Computed values

compound & symmetry & case & experimental value & theory & V/N [A^3/atom] \\
\hline
Sr₈O₇(O₂) & Immm, No. 71 & - & - & DFT (r2SCAN) & 17 \\
lutetium sulfide (Lu₂S₃) & Pbcn, No. 60 & - & - & r²SCAN+rVV10 & 23 \\
Sc₃B₄Sb & P6̄m2, No. 187 & - & - & DFT (r2SCAN) & 13 \\
KSr₂Cr₄P₄ & P4/nmm, No. 129 & - & - & r²SCAN+rVV10 & 22 \\
ScIn₃O₆ & R3̄, No. 148 & - & - & r²SCANh & 13 \\
tin tungstate (SnWO₄) & I4₁/amd, No. 141 & - & SnWO4 (Pnna): volume = 13.65 Å³/atom (diffraction) & DFT (r2SCAN) & 17 \\
LiGdHg₂₂Cd₈S₃₂ & P4̄2m, No. 111 & - & - & r²SCAN+rVV10 & 25 \\
Fe₂BeAl₃ & Fd3̄m, No. 227 & - & - & DFT (r2SCAN) & 13 \\
neodymium pyrogermanate (Nd₂Ge₂O₇) & Fd3̄m, No. 227 & - & - & r²SCAN+rVV10 & 12 \\
Lu₂Rh₂O₇ pyrochlore & - & - & - & DFT (r2SCAN) & 11 \\
Ti₄GaAs & P6̄m2, No. 187 & - & - & DFT (r2SCAN) & 16 \\
HfGeS & P4/nmm, No. 129 & - & volume = 17.25 Å³/atom (diffraction) & revTPSS & 17 \\
Sc₂PdAu & Fm3̄m, No. 225 & - & - & DFT (r2SCAN) & 19 \\
Ba₂Cu & R3m, No. 160 & - & - & vdW-DF-cx & 42 \\
KMg₁₆Zn₁₅Te₃₁I & Cm, No. 8 & - & - & HSEsol & 31 \\
double perovskite La₂MgSnO₆ & - & - & - & r²SCAN+U & 13 \\
Ge₂BrF₃ & P2₁2₁2₁, No. 19 & - & - & r²SCAN+rVV10 & 20 \\
RbAg₂VO₄ & I4̄2m, No. 121 & - & - & r²SCAN+rVV10 & 16 \\
CdZn2Be2S5 & P21 & - & - & r²SCAN+rVV10 & 18 \\
Hg₃Cd₂Be₅Te₁₀ & Pna2₁, No. 33 & - & - & r²SCAN+rVV10 & 28 \\
Li₃CuGaAl₃Ge₈N₁₆ & P1, No. 1 & - & - & DFT (r2SCAN) & 11 \\
YBiO & P4/nmm, No. 129 & - & - & DFT (r2SCAN) & 22 \\
Rb₃Sc₈S₁₂ & C2/m, No. 12 & - & - & r²SCAN+rVV10 & 21 \\
VNi₅Ge₃ & P6₃/mcm, No. 193 & - & - & DFT (r2SCAN) & 12 \\
LaCu₁₆Be₇AlGe₇Se₃₂ & P4̄2m, No. 111 & - & - & hybrid DFT (HSE06) & 21 \\
Ta8Nb4N11 & R-3m & - & - & DFT (r2SCAN) & 11 \\
stannite Cu₂HgSiTe₄ & I4̄2m, No. 121 & - & - & r²SCAN+rVV10 & 28 \\
MgAl₂C₂ & P4₂/nmc, No. 137 & - & MgAl2C2 (P-3m1): volume = 11.49 Å³/atom (298 K, diffraction) & HSEsol & 13 \\
Ir₁₀Cu₄Au₁₆Be₁₀Al₅ & I4/m, No. 87 & - & - & DFT (r2SCAN) & 14 \\
Ir₅Zn₃ & P6̄m2, No. 187 & no spin & - & DFT (r2SCAN) & 14 \\
K₂LaTh₅O₁₁N & Cm, No. 8 & - & - & hybrid DFT (HSE06) & 18 \\
PZT 75/25 (Pb₄Zr₃TiO₁₂) & Pm, No. 6 & - & - & DFT (r2SCAN) & 14 \\